{"compound": "La17MnSn6O36", "space_group": "P1", "method": "r2SCAN", "remark": "the magnetic order is undecided", "maximum local magnetic moment [μ_B]": 3.98, "magnetization [T]": 0.05, "E(lowest non-FM order) − E(FM) [meV per magnetic atom]": 0.0}
{"compound": "Cu4Hg8Ga3RhS16", "space_group": "C2", "method": "HSEsol", "maximum local magnetic moment [μ_B]": 0.94, "magnetization [T]": 0.03}
{"compound": "VAl8Be8Si7N24", "space_group": "P1", "method": "r2SCAN", "remark": "the magnetic order is undecided", "maximum local magnetic moment [μ_B]": 0.72, "magnetization [T]": 0.03, "E(lowest non-FM order) − E(FM) [meV per magnetic atom]": 0.0}
{"compound": "CuLa16O16Se3S8", "space_group": "Cm", "method": "r2SCAN", "remark": "the magnetic order is undecided", "maximum local magnetic moment [μ_B]": 0.37, "magnetization [T]": 0.01, "E(lowest non-FM order) − E(FM) [meV per magnetic atom]": -1}
{"compound": "orthorhombic VCaO3", "space_group": "Pnma", "method": "r2SCAN", "maximum local magnetic moment [μ_B]": 0.82, "magnetization [T]": 0.22, "Fermi-level spin polarization magnitude [%]": 100, "E(lowest non-FM order) − E(FM) [meV per magnetic atom]": 12}
{"compound": "nickel metasilicate", "space_group": "C2/c", "method": "r²SCAN+U", "maximum local magnetic moment [μ_B]": 1.73, "magnetization [T]": 0.00, "E(lowest non-FM order) − E(FM) [meV per magnetic atom]": -1}
{"compound": "Ce2BaO4", "space_group": "Pnma", "method": "r²SCAN+rVV10", "remark": "the magnetic order is undecided", "maximum local magnetic moment [μ_B]": 0.92, "magnetization [T]": 0.19, "Fermi-level spin polarization magnitude [%]": 88, "E(lowest non-FM order) − E(FM) [meV per magnetic atom]": 1}
{"compound": "SnTi4Se8", "space_group": "R-3m", "method": "r²SCAN+rVV10", "remark": "the magnetic order is undecided", "maximum local magnetic moment [μ_B]": 0.53, "magnetization [T]": 0.07, "Fermi-level spin polarization magnitude [%]": 75, "E(lowest non-FM order) − E(FM) [meV per magnetic atom]": 2}
{"compound": "Ni3Fe5Y2B2", "space_group": "P6mm", "method": "r2SCAN", "maximum local magnetic moment [μ_B]": 2.93, "magnetization [T]": 0.00, "Fermi-level spin polarization magnitude [%]": 0.00, "E(lowest non-FM order) − E(FM) [meV per magnetic atom]": -12}
{"compound": "Mo6BaO10", "space_group": "Pnma", "method": "r²SCAN+U", "remark": "the magnetic order is undecided", "maximum local magnetic moment [μ_B]": 1.43, "magnetization [T]": 0.11}
{"compound": "Mo8CdCa7Ba8F56", "space_group": "P1", "method": "r²SCAN+U", "remark": "the magnetic order is undecided", "maximum local magnetic moment [μ_B]": 1.73, "magnetization [T]": 0.23, "E(lowest non-FM order) − E(FM) [meV per magnetic atom]": 0.0}
{"compound": "Ni3Ca", "space_group": "R-3m", "method": "r2SCAN", "remark": "the magnetic order is undecided", "maximum local magnetic moment [μ_B]": 0.51, "magnetization [T]": 0.22, "Fermi-level spin polarization magnitude [%]": 53, "E(lowest non-FM order) − E(FM) [meV per magnetic atom]": 3}
{"compound": "MoIrSb4C6O6F26", "space_group": "P1", "method": "r²SCAN+rVV10", "remark": "the magnetic order is undecided", "maximum local magnetic moment [μ_B]": 0.41, "magnetization [T]": 0.02, "E(lowest non-FM order) − E(FM) [meV per magnetic atom]": 0.0}
{"compound": "K2CrO3", "space_group": "C2/c", "method": "r2SCAN", "remark": "the magnetic order is undecided", "maximum local magnetic moment [μ_B]": 1.54, "magnetization [T]": 0.25, "E(lowest non-FM order) − E(FM) [meV per magnetic atom]": 0.0}
{"compound": "beta-copper(II) pyrovanadate", "experimental value": "Cu2V2O7 (Fdd2): ordered moment 0.93 μB (for Cu, neutron diffraction)", "method": "r2SCAN", "maximum local magnetic moment [μ_B]": 0.66, "magnetization [T]": 0.00, "E(lowest non-FM order) − E(FM) [meV per magnetic atom]": -17}
{"compound": "FeSrSbO5", "space_group": "C2/c", "method": "r2SCAN", "maximum local magnetic moment [μ_B]": 3.68, "magnetization [T]": 0.00, "E(lowest non-FM order) − E(FM) [meV per magnetic atom]": -28}
{"compound": "Mo15SnCa16O48", "space_group": "P-1", "method": "r²SCAN+U", "remark": "the magnetic order is undecided", "maximum local magnetic moment [μ_B]": 1.07, "magnetization [T]": 0.02, "E(lowest non-FM order) − E(FM) [meV per magnetic atom]": -25}
{"compound": "V2InO5", "space_group": "Cmcm", "method": "HSE06", "remark": "the magnetic order is undecided", "maximum local magnetic moment [μ_B]": 1.15, "magnetization [T]": 0.36, "E(lowest non-FM order) − E(FM) [meV per magnetic atom]": 1}
{"compound": "Fe2CaSi4O12", "space_group": "C2", "method": "r²SCAN+U", "maximum local magnetic moment [μ_B]": 4.06, "magnetization [T]": 0.00, "E(lowest non-FM order) − E(FM) [meV per magnetic atom]": -8}
{"compound": "Mn3Co4Al", "space_group": "Im-3m", "method": "r2SCAN", "maximum local magnetic moment [μ_B]": 2.97, "magnetization [T]": 1.54, "Fermi-level spin polarization magnitude [%]": 88, "E(lowest non-FM order) − E(FM) [meV per magnetic atom]": 64}
{"compound": "In31RuP32", "space_group": "Cmm2", "method": "r²SCAN+rVV10", "maximum local magnetic moment [μ_B]": 0.33, "magnetization [T]": 0.00, "E(lowest non-FM order) − E(FM) [meV per magnetic atom]": -22}
{"compound": "C14 Co2Mg", "space_group": "P63/mmc", "method": "r2SCAN", "maximum local magnetic moment [μ_B]": 1.87, "magnetization [T]": 0.94, "Fermi-level spin polarization magnitude [%]": 61, "E(lowest non-FM order) − E(FM) [meV per magnetic atom]": 67}
{"compound": "SrNi2(AsO4)2", "space_group": "R-3", "method": "r²SCAN+U+rVV10", "maximum local magnetic moment [μ_B]": 1.70, "magnetization [T]": 0.00, "E(lowest non-FM order) − E(FM) [meV per magnetic atom]": -4}
{"compound": "Sn4Be8MoSi3P16", "space_group": "I-4", "method": "r2SCAN", "remark": "the magnetic order is undecided", "maximum local magnetic moment [μ_B]": 1.15, "magnetization [T]": 0.04, "E(lowest non-FM order) − E(FM) [meV per magnetic atom]": -1}
{"compound": "InLu3", "space_group": "P63/mmc", "method": "r2SCAN", "remark": "the magnetic order is undecided", "maximum local magnetic moment [μ_B]": 0.26, "magnetization [T]": 0.14, "Fermi-level spin polarization magnitude [%]": 43}
{"compound": "ScVO3", "space_group": "Pnma", "method": "HSE06", "maximum local magnetic moment [μ_B]": 1.51, "magnetization [T]": 0.00, "E(lowest non-FM order) − E(FM) [meV per magnetic atom]": -2}
{"compound": "Fe2Y3Ge7", "space_group": "Cmmm", "method": "r2SCAN", "maximum local magnetic moment [μ_B]": 1.56, "magnetization [T]": 0.00, "Fermi-level spin polarization magnitude [%]": 0.00, "E(lowest non-FM order) − E(FM) [meV per magnetic atom]": -18}
{"compound": "Mo6BiGd3O24", "space_group": "P1", "method": "r2SCAN", "remark": "the magnetic order is undecided", "maximum local magnetic moment [μ_B]": 6.89, "magnetization [T]": 0.52, "E(lowest non-FM order) − E(FM) [meV per magnetic atom]": 0.0}
{"compound": "Al2Fe2Se5", "space_group": "P-3m1", "method": "r²SCAN+rVV10", "remark": "the magnetic order is undecided", "maximum local magnetic moment [μ_B]": 3.37, "magnetization [T]": 0.00}
{"compound": "Al5Co6Fe", "space_group": "Cmmm", "method": "r2SCAN", "maximum local magnetic moment [μ_B]": 3.02, "magnetization [T]": 0.00, "Fermi-level spin polarization magnitude [%]": 0.00, "E(lowest non-FM order) − E(FM) [meV per magnetic atom]": -14}
{"compound": "Ca5Sb3", "space_group": "P63/mcm", "method": "r²SCAN+rVV10", "remark": "the magnetic order is undecided", "maximum local magnetic moment [μ_B]": 0.07, "magnetization [T]": 0.04, "Fermi-level spin polarization magnitude [%]": 22}
{"compound": "Pd2LaO4", "space_group": "I41/a", "method": "r2SCAN", "remark": "the magnetic order is undecided", "maximum local magnetic moment [μ_B]": 0.12, "magnetization [T]": 0.06, "Fermi-level spin polarization magnitude [%]": 28, "E(lowest non-FM order) − E(FM) [meV per magnetic atom]": 3}